First-principles data

With PBEsol, we obtain for Be substituting for Al in WAl12 (space group Im-3) (2.08% Be) (remark: doubtful) a density of states N(E) averaged over approximately EF ± 0.4 eV of 0.349 states/eV per atom. With r2SCAN+rVV10+SOC, we obtain for AlNiRu2Ti2 (space group P3m1) a density of states N(E) averaged over approximately EF ± 0.4 eV of 0.722 states/eV per atom. With BEEF-vdW, we obtain for the neutral vanadium vacancy (Vac_V) (site 1 of 2) in V2W2S7Se (space group Cm) (24-atom supercell) (remark: doubtful: the cell, or its vacuum, may be too small for this result) a density of states N(E) averaged over approximately EF ± 0.4 eV of 0.248 states/eV per atom, a spin polarization near the Fermi level of -0.65 %, a cell spin magnetic moment of 0.883 Bohr magnetons and a highest spin magnetic moment among all atomic sites of 0.382 Bohr magnetons. With TM, we obtain for dizirconium silicide (space group I4/mcm) a density of states N(E) averaged over approximately EF ± 0.4 eV of 0.596 states/eV per atom. Calculations on Hf6FeTe2 (space group P31m) with vdW-DF3-opt2 yield a density of states N(E) averaged over approximately EF ± 0.4 eV of 0.723 states/eV per atom. With WC, we obtain for Cu4O3 (space group I4_1/amd) a density of states N(E) averaged over approximately EF ± 0.4 eV of 0.454 states/eV per atom, a spin polarization near the Fermi level of 4.35 % and a highest spin magnetic moment among all atomic sites of 0.228 Bohr magnetons. Experimentally, Cu4O3 (I41/amd) has an ordered moment of 0.46 μB (single crystal, for Cu, single-crystal neutron diffraction). Calculations on the neutral silver vacancy (VAg) in AgMg3Ba2 (space group R-3m) (24-atom supercell) with TASK yield a density of states N(E) averaged over approximately EF ± 0.4 eV of 0.751 states/eV per atom. Calculations on Pt2Ti2S3Se5 (space group Pm) with r2SCAN+D3(BJ) (remark: doubtful: the average over energy may be far from the value at the Fermi level itself, and can even change the other way) yield a density of states N(E) averaged over approximately EF ± 0.4 eV of 0.205 states/eV per atom. With LDA (VWN), we obtain for Mn5Ge3 (space group Im-3m) a density of states N(E) averaged over approximately EF ± 0.4 eV of 1.121 states/eV per atom, a spin polarization near the Fermi level of -14.11 % and a highest spin magnetic moment among all atomic sites of 2.092 Bohr magnetons. When Mn5Ge3 (hexagonal D8_8 Mn5Si3-type, P63/mcm) is measured, the ordered moment is 2.6 μB (for Mn, magnetometry). With r2SCAN, we obtain for P substituting for Te in a sheet of GeTiTe3 (1 in 24) (remark: doubtful: the cells may be in different spin or electronic states, so their differences needn't come from the stated change) a density of states N(E) averaged over approximately EF ± 0.4 eV of 0.612 states/eV per atom. With LDA, we obtain for Li3Mg (space group Pm-3m) a density of states N(E) averaged over approximately EF ± 0.4 eV of 0.417 states/eV per atom. Calculations on the neutral zinc vacancy (VZn) in ZnIrSrO5 (space group C2/c) (32-atom supercell) with r2SCAN+D3(BJ) yield a density of states N(E) averaged over approximately EF ± 0.4 eV of 0.289 states/eV per atom, a spin polarization near the Fermi level of 61.44 %, a cell spin magnetic moment of 9.982 Bohr magnetons and a highest spin magnetic moment among all atomic sites of 1.002 Bohr magnetons. Calculations on a nickel-on-ruthenium substitution (NiRu) in RuTi3 (space group Cmcm) (substitution level 1/8) with PBEsol yield a density of states N(E) averaged over approximately EF ± 0.4 eV of 1.054 states/eV per atom. With HISS, we obtain for SnIn6 (space group R-3) (remark: doubtful) a density of states N(E) averaged over approximately EF ± 0.4 eV of 0.455 states/eV per atom. Calculations on an yttrium-on-calcium substitution (YCa) in Sn8IrCa2 (space group P4/mmm) (substitution level 1/8) with optB88-vdW yield a density of states N(E) averaged over approximately EF ± 0.4 eV of 0.397 states/eV per atom. Calculations on an antimony-on-selenium substitution (SbSe) in Co2NiSe4 (space group I4_1/amd) (substitution level 1/16) with HSE06 yield a density of states N(E) averaged over approximately EF ± 0.4 eV of 0.372 states/eV per atom. With PBEsol, we obtain for an erbium-on-yttrium substitution (ErY) in Zr2Y2N3 (space group C2/m) (x_Er = 16.7%) a density of states N(E) averaged over approximately EF ± 0.4 eV of 0.558 states/eV per atom, a spin polarization near the Fermi level of -29.11 %, a cell spin magnetic moment of 2.471 Bohr magnetons and a highest spin magnetic moment among all atomic sites of 2.614 Bohr magnetons. Calculations on Ga3Nb3Ti7Sb3 (space group P-62m) with LDA yield a density of states N(E) averaged over approximately EF ± 0.4 eV of 0.884 states/eV per atom. With WC, we obtain for MgYIr4 (space group F-43m) a density of states N(E) averaged over approximately EF ± 0.4 eV of 0.827 states/eV per atom. With r2SCAN, we obtain for a tin-on-palladium substitution (SnPd) in CsCl-type AlPd (x_Sn = 6.25%) a density of states N(E) averaged over approximately EF ± 0.4 eV of 0.271 states/eV per atom. Calculations on a neutral arsenic-on-zirconium antisite defect (AsZr) in TiZrAs2 (space group R3m) (28-atom supercell) with GAM yield a density of states N(E) averaged over approximately EF ± 0.4 eV of 0.364 states/eV per atom. Calculations on Nb4Al2CN (space group P-3m1) with PBEsol yield a density of states N(E) averaged over approximately EF ± 0.4 eV of 0.412 states/eV per atom. Calculations on Pt2CuAl (space group Pmmm) with HSEsol yield a density of states N(E) averaged over approximately EF ± 0.4 eV of 0.173 states/eV per atom, a Voigt–Reuss–Hill shear modulus of 84.88 GPa, a Young's modulus (Voigt–Reuss–Hill average) of 226.2 GPa, a polycrystalline Poisson's ratio ν (Hill average) of 0.333, a longitudinal sound speed in the polycrystalline material of 4.774 km/s and a polycrystalline shear wave velocity of 2.391 km/s. With HSE06, we obtain for a silicon-on-germanium substitution (SiGe) in A15 Cr3Ge (substitution level 1/8) a density of states N(E) averaged over approximately EF ± 0.4 eV of 0.528 states/eV per atom.